At the optB88-vdW level, CuAgAl2C2O2Cl8 [P1, triclinic] (remark: doubtful: it includes the strain energy of another functional's geometry) shows an energy of formation of -1.24 eV per atom. According to GGA-PBEsol, LaRh2Zn4 [I4/mmm, tetragonal] has a volume of 15.9 Å³ per atom. According to r²SCAN, MnAl3 [Pm-3m] (at 12 GPa) has a lattice constant a of 3.730 Å, a density of 4.349 g/cm³, a mean distance to the nearest neighbour of 2.637 Å and a mean distance from the Mn site to its 12 nearest neighbours of 2.637 Å. As measured, MnAl3 (phase not stated) at ambient pressure has a density of 3.896 g/cm³ (X-ray). At the GGA-PBEsol level, CdPb5Se6 [C2/m, monoclinic] shows a mean distance from Pb to its 6 nearest neighbours of 3.046 Å and a mean distance from Cd to its 6 nearest neighbours of 2.874 Å. According to r2SCAN+D3(BJ)+SOC, Ti3Si [Pmmn, orthorhombic] has a density of states within about 0.2 eV of the Fermi level of 0.662 states/eV per atom. According to GGA-PBEsol, Pb5Se4Te [I4/mmm] has a volume of 29.5 Å³ per atom. According to PET-OMat-S (machine-learned potential), B2 MnPd ((110) biaxial strain, ε = -2%) (remark: not the ground state) has a volume of 14.8 Å³ per atom. In the lab, unstrained MnPd (Pm-3m) shows a volume of 15.63 Å³/atom (diffraction). According to LDA, MnV4W [F-43m, cubic] has a density of states within about 0.2 eV of the Fermi level of 0.957 states/eV per atom, a spin polarisation near the Fermi level of 57.44 % and a largest spin moment on one atom of 2.273 μB. At the HSE level, Ta2ZrMoP4 [P3m1, trigonal] shows a volume of 15.9 Å³ per atom. At the HSE level, Sc2O3 [Pbcn, orthorhombic] shows a calculated band gap of 5.40 eV. Experimentally, Sc2O3 (Ia-3) has a band gap of 6.0 eV (approximate). At the r²SCAN level, Hf2TiRu3Fe3Sn3 [Imm2] (on the lattice of Hf2TiRu3Fe3Ge3) (remark: without LO-TO splitting) shows a top optical phonon of 314 cm⁻¹. At the GGA-PBEsol level, ordered MgSe0.5Te0.5 [R-3m, rhombohedral] shows an elastic constant C13 of 32.60 GPa, an elastic constant C33 of 103.6 GPa, an elastic constant C44 of 38.53 GPa, a Poisson's ratio (Hill average) of 0.229, a longitudinal speed of sound in a polycrystal of 4.791 km/s and a transverse speed of sound in a polycrystal of 2.841 km/s. At the MACE-MPA-0 (machine-learned potential) level, SrCaTi2SnO8 [Cm, monoclinic] shows an energy of formation of -2.93 eV per atom. According to PET-OMat-S (machine-learned potential), Sc2Ir3Zn [P-3m1] has a lowest optical phonon at the zone centre (negative if imaginary) of 98.82 cm⁻¹. At the HSE12s level, BaLaIr2Ge2 [P4mm, tetragonal] (remark: doubtful: it relaxed to a cell whose proportions differ from the given one's by over 8%) shows a calculated band gap of 0.00 eV. At the HSE level, CdSnPAs [R3m, rhombohedral] shows an energy of formation of -0.14 eV per atom.